Hg1 Pb2 S5 Sn2 (#8), (001) biaxial strain, ε = +1.5% by DFT-HSE06 → atomic volume 26 Å³/atom
Ge1 Ni1 Ta1 (#129) by optB88-vdW → atomic volume 15 Å³/atom
CsNbO3 (R3m) by vdW-DF-cx → atomic volume 15 Å³/atom; vs experimental value: CsNbO3 (P21/c): volume = 18.67 Å³/atom (diffraction)
Bi1 Fe2 O8 Sb1 (#71) by DFT-r2SCAN → atomic volume 12 Å³/atom
Ca2 O6 Pt1 Ru1 (#12) by DFT-PBEsol → atomic volume 11 Å³/atom
magnesium scandium sulfide (#166) by r2SCAN+D3(BJ) → atomic volume 24 Å³/atom; vs experimental value: MgSc2S4 (Fd-3m): volume = 21.43 Å³/atom (diffraction)
Sc2AsSb (P63/mmc) by TM → atomic volume 23 Å³/atom
Al2 Li4 S5 Sc2 Se3 (#1) by DFT-PBEsol → atomic volume 22 Å³/atom